Simulation summary

With DFT (PBEsol), we obtain for Bi2RuFeO6 (R3) (+3.6% uniaxial strain along [0001], other dimensions held) a net magnetization of 0.39 μB/atom.
With MACE-MPA-0 (machine-learned potential), we obtain for Ga2BiLaO6 (P-3m1) a polycrystalline shear modulus in the Voigt-Reuss-Hill approximation of 45.52 GPa, a Young's modulus (Voigt–Reuss–Hill average) of 122.9 GPa, a stiffness matrix element C11 of 158.4 GPa, a stiffness matrix element C12 of 103.6 GPa, a stiffness matrix element C13 of 132.4 GPa and a stiffness matrix element C33 of 227.7 GPa.
With PET-OMAD-S+D3(BJ) (machine-learned potential), we obtain for Ta2O5 (tantalum pentoxide) (Pmm2) a volume of 12.2 Å3/atom. Experiment gives Ta2O5 (Pmmm) a volume of 12.73 Å³/atom (diffraction).
With SevenNet-l3i5 (machine-learned potential), we obtain for Ti4Co5Pt (P4/mmm) (+3% biaxial strain in the (001) plane, other dimensions held) a strain energy of 24.40 meV per atom and a mean in-plane stress (negative in compression) of 9.425 GPa.